DFT results

HfAu2 in I4/mmm was studied in r²SCAN (remark: without LO-TO splitting), where its highest-frequency Γ mode without LO–TO splitting equals 146 1/cm. Within r²SCAN, the calcium zinc oxide CaZn7O8 in P3m1, No. 156 (remark: without LO-TO splitting) is found to have a highest-frequency Γ mode without LO–TO splitting of 558 1/cm. Within r2SCAN+rVV10, C18H12N6O4Zn in C2, No. 5 (remark: without LO-TO splitting) is found to have a highest-frequency Γ mode without LO–TO splitting of 3232 1/cm. the strontium niobium vanadium oxide Sr3NbV2O9 in P2, No. 3 was studied in r2SCAN+U (remark: has imaginary modes; without LO-TO splitting), where its highest-frequency Γ mode without LO–TO splitting equals 818 1/cm. Within r2SCAN+rVV10, In7AlSb8 in F-43m (remark: without LO-TO splitting) is found to have a highest-frequency Γ mode without LO–TO splitting of 289 1/cm. Within r2SCAN+U+rVV10, the rubidium cobalt chloride Rb2CoCl4 in Pnma, No. 62 (remark: without LO-TO splitting) is found to have a highest-frequency Γ mode without LO–TO splitting of 337 1/cm. Within r2SCAN+U, the magnesium nickel manganese oxide Mg6NiMnO8 in P4/mmm, No. 123 (remark: without LO-TO splitting) is found to have a highest-frequency Γ mode without LO–TO splitting of 626 1/cm. In experiments on HoVO4 (I41/amd), the highest zone-centre phonon is 891 cm⁻¹ (Raman). scheelite HoVO4 was studied in r²SCAN (remark: without LO-TO splitting), where its highest-frequency Γ mode without LO–TO splitting equals 849 1/cm. Within r²SCAN, the barium indium tungsten oxide Ba3In2WO9 in Immm, No. 71 (remark: without LO-TO splitting) is found to have a highest-frequency Γ mode without LO–TO splitting of 833 1/cm. Within r²SCAN, the barium lutetium sulfide BaLu2S4 in Pnma, No. 62 (remark: without LO-TO splitting) is found to have a highest-frequency Γ mode without LO–TO splitting of 329 1/cm. Within r2SCAN+rVV10, Tl2(C2H2O4)(C2O4) in P21/c (remark: without LO-TO splitting) is found to have a highest-frequency Γ mode without LO–TO splitting of 2702 1/cm. Within r2SCAN+rVV10, MnAs2S4 in C2/m (remark: without LO-TO splitting) is found to have a highest-frequency Γ mode without LO–TO splitting of 375 1/cm.